Calculated properties

Task: estimate the HSEsol result for Na₂AuBr (Fm-3m).
Answer: atomic volume 24.0 Å^3/atom

Task: estimate the HSE06 result for Ir₄Sb₄TeSe₃ (R3).
Answer: atomic volume 20.3 Å^3/atom

Q: What does LDA give for NbIr₃ (R-3m)?
A: The atomic volume is 14.4 Å^3/atom.
Experiment gives NbIr3 (Pm-3m) a volume of 14.75 Å³/atom (diffraction).

Task: estimate the PBEsol result for RbBa₂TaO₅ (Immm) ((010) plane strained biaxially by +1.6%).
Answer: atomic volume 17.8 Å^3/atom

Q: What does MS0 give for Ti₂MoGa₂ (C2/m)?
A: The atomic volume is 15.5 Å^3/atom.

Task: estimate the GFN1-xTB (tight binding) result for GaAl₃As₂PSb (Cm).
Answer: atomic volume 22.9 Å^3/atom

Q: What does r2SCAN+SOC give for Zr₃Cu₂ (I4/mmm)?
A: The atomic volume is 18.5 Å^3/atom.

Task: estimate the PET-OMAD-S (machine-learned potential) result for GaAlN₂ (P3m1) (at a pressure of 9 GPa).
Answer: atomic volume 10.5 Å^3/atom

Task: estimate the BLYP result for TiIrCdAl (F-43m).
Answer: atomic volume 16.8 Å^3/atom

Task: estimate the LDA result for LiO (C2/m) (at 6 GPa).
Answer: atomic volume 7.8 Å^3/atom
As measured, LiO (P63/mmc) at ambient pressure has a volume of 8.37 Å³/atom (diffraction).

Task: estimate the PET-MAD-S 1.6 (machine-learned potential) result for gallium orthoniobate (C2/m) ((001) plane strained biaxially by -1.5%).
Answer: atomic volume 12.2 Å^3/atom
Experiment gives unstrained GaNbO4 (C2) a volume of 12.59 Å³/atom (diffraction).

Q: What does PBEsol give for Hf₂TaNbC₄ (I4/mmm)?
A: The atomic volume is 11.5 Å^3/atom.

Q: What does AM05 give for Y₃GeTe₂ (P-3m1)?
A: The atomic volume is 27.2 Å^3/atom.

Task: estimate the EAM (force field) result for beta-TiCu₃ (uniaxial strain ∥ [100]: -1%).
Answer: atomic volume 13.2 Å^3/atom

Task: estimate the LDA result for V₂Fe (P-3m1).
Answer: atomic volume 11.4 Å^3/atom

Q: What does r2SCAN give for Mn₄Pd₃Ni (P4/mmm)?
A: The atomic volume is 14.4 Å^3/atom.

Q: What does LDA give for CsLiBr₂ (P4/mmm)?
A: The atomic volume is 35.8 Å^3/atom.

Q: What does PBEsol give for YAlSi (I4₁md)?
A: The atomic volume is 19.8 Å^3/atom.
Experimentally, YAlSi (Cmcm) has a volume of 19.57 Å³/atom (diffraction).

Q: What does rev-vdW-DF2 give for BaYSe2F (P4/mmm) (-3% biaxial strain in the (001) plane)?
A: The atomic volume is 25.9 Å^3/atom.

Task: estimate the GFN1-xTB (tight binding) result for SnGe3 (P-4m2).
Answer: atomic volume 26.1 Å^3/atom

Task: estimate the AM05+SOC result for YHf₂N₃ (P-3m1).
Answer: atomic volume 12.1 Å^3/atom

Q: What does HSE06 give for Pd₃CuAg₂ (P-3m1)?
A: The atomic volume is 15.5 Å^3/atom.

Task: estimate the MACE-MPA-0 (machine-learned potential) result for A15 vanadium-gallium.
Answer: atomic volume 13.7 Å^3/atom

Q: What does HSE03 give for InGa3NP2As (Pmm2)?
A: The atomic volume is 19.6 Å^3/atom.

Task: estimate the BEEF-vdW result for CaSnO₂ (Pmmn).
Answer: atomic volume 20.2 Å^3/atom

Task: estimate the r2SCAN result for InAu2AsS4 (P1) (at 4 GPa).
Answer: atomic volume 21.0 Å^3/atom

Task: estimate the GAM result for GeC (P42/mnm).
Answer: atomic volume 12.7 Å^3/atom

Task: estimate the HSE12s result for Pb₂SSe (C2/m) ((001) plane strained biaxially by -3%).
Answer: atomic volume 26.8 Å^3/atom

Q: What does r2SCAN give for CaAgRhH₆ (F-43m) (uniaxial strain ∥ [001]: +0.75%)?
A: The atomic volume is 9.6 Å^3/atom.

Task: estimate the r2SCAN+rVV10 result for Al₂NP (R3m) ((0001) plane strained biaxially by -1.2%).
Answer: atomic volume 14.6 Å^3/atom

Task: estimate the PBEsol result for Ba₄ZnBi₅ (C2/m).
Answer: atomic volume 36.2 Å^3/atom

Task: estimate the LDA result for MgNi2Al (P4/mmm).
Answer: atomic volume 12.1 Å^3/atom